Simulation summary

Ca2 Cu1 Fe2 (Immm) by r2SCAN meta-GGA (remark: not the ground state) → bulk modulus B 44 GPa
MgZn3Te4 (P-43m) by GGA-PBEsol → E_form -0.49 eV atom⁻¹
Cd3 Mg1 Se5 Te1 Zn2 (Cm), +1.5% shear, axes [100] and [010] by r2SCAN meta-GGA → calculated minimum direct band gap 1.417 eV
Al1 Mg3 Pd4 (I4/mmm) by r2SCAN meta-GGA → E_form -0.78 eV atom⁻¹
Ba1 Nb2 O9 Sb2 (I4/mmm) by DD-RSH-CAM → calculated minimum direct band gap 3.834 eV, optical transition energy (median) 7.927 eV
Al5NAs2P2 (R3m) by HSE06 hybrid DFT → E_form -0.58 eV atom⁻¹
O6 Sn2 Zr1 (P-31m) by GGA-PBEsol → Hill shear modulus 94.94 GPa, Hill-averaged Young's modulus 244.7 GPa, C11 337.1 GPa, C12 155.9 GPa, C13 142.3 GPa
double perovskite Ba₂ZnWO₆ by GGA-PBEsol → Hill shear modulus 62.57 GPa, Hill-averaged Young's modulus 163.8 GPa, ν (Hill average) 0.309, v_L (polycrystal) 5.397 km s⁻¹, polycrystalline transverse sound velocity 2.836 km s⁻¹
Br3 I1 (P-1) by rev-vdW-DF2 → CBM effective mass 0.33 mₑ
Co1 Ge2 V1 (P4/nmm), +0.5% (001) biaxial strain by HSE06 hybrid DFT → calculated band gap E_g 0.00 eV
Ag1 Cr1 F2 Te1 (P4/mmm), all spins aligned parallel by HSE06 hybrid DFT → calculated band gap E_g 0.00 eV
Be2 Hg2 Mg1 Se5 (I-4m2) by PET-OMat-S (machine-learned potential) → cell volume per atom 24.1 Å³/atom
Pd2AuCuSn4 (P-3m1) by LDA (VWN) → calculated band gap E_g 0.00 eV
InGaO3 (P61), -3% uniaxial strain along [0001], other dimensions held by GGA-PBEsol → E(ε) − E(0) 5.162 meV per atom, longitudinal stress in uniaxial tension (+) or compression (−) -3.073 GPa
Cu4Rh2NiAl7 (C2/m) by GGA-PBEsol → elastic Debye temperature θ_D 453.5 K
Mn5Rh (P4/mmm) by GGA-PBEsol → bulk modulus B 191 GPa
CoPt2Al2 (Imm2), on the lattice of CoAg2Al2 by mBEEF → DOS near E_F (about ±0.2 eV) 0.409 states/eV per atom, degree of spin polarisation around E_F -27.74 %, highest spin moment of any atom 1.638 μB
Ni3Au8 (C2/m) by SevenNet-0 (machine-learned potential) → bulk modulus B 139 GPa
C20 Cl14 N4 (P-1), under 3 GPa by HSE06+D3 → calculated minimum direct band gap 2.029 eV
CaB4O7 (Cmcm), +3.6% biaxial strain in the (001) plane by DD-r2SCANH → calculated minimum direct band gap 10.20 eV
Pb3SeTe2 (I4/mmm), at 3 GPa by DFT-LDA → calculated band gap E_g 0.32 eV
RuCo3NiAg3 (P1), P1 order with 47% unlike pairs by HSE06 hybrid DFT → calculated band gap E_g 0.00 eV
O8 Pb3 Sb2 (C2/m), -1.5% (001) biaxial strain by rev-vdW-DF2 → CBM effective mass 0.39 mₑ
Ir1 Mg1 Sc2 (P4/mmm), +0.5% (110) biaxial strain by LDA (VWN) → DOS near E_F (about ±0.2 eV) 0.651 states/eV per atom, average band velocity magnitude at E_F 3.770 10⁵ m/s
Cd2 Fe3 Sn1 (P4/mmm) by GGA-PBEsol → E_form 0.36 eV atom⁻¹
Rb2Pb2AsP (R3m) by r2SCAN meta-GGA → hole effective mass (harmonic mean over directions) 0.448 mₑ
Cr2 Hf1 N5 Ti2 (R3m), -3.6% (10-10) biaxial strain by PBEsol+DMFT → largest screened d-shell local moment in the paramagnetic phase 2.005 μB, max. d-shell μ_inst 2.505 μB
Ru1 Si1 Ti1 (Pnma), -1.5% (001) biaxial strain by GGA-PBEsol → cell volume per atom 14.0 Å³/atom [experimental value: unstrained Ru1 Si1 Ti1 (Ima2): volume = 14.16 Å³/atom (diffraction)]
Ni1 Rh1 Ru4 (P3m1) by BEEF-vdW → calculated band gap E_g 0.00 eV
O1 Ti6 (P-31c), +1.2% (10-10) biaxial strain by PBEsol+DMFT → largest screened d-shell local moment in the paramagnetic phase 0.115 μB, max. d-shell μ_inst 1.653 μB, mass enhancement m*/m 1.247
chalcopyrite CuAlS₂ (I-42d), +1% (001) biaxial strain by HSE06 hybrid DFT → CBM effective mass 0.30 mₑ [experimental value: unstrained CuAlS2 (I-42d): electron mass = 0.12 m_e (single crystal, exciton reflectivity analysis)]
Pt1 Se6 Sn1 Ti1 (P3m1) by r2SCAN+rVV10 (remark: doubtful: it includes the strain energy of another functional's geometry) → E_form -0.71 eV atom⁻¹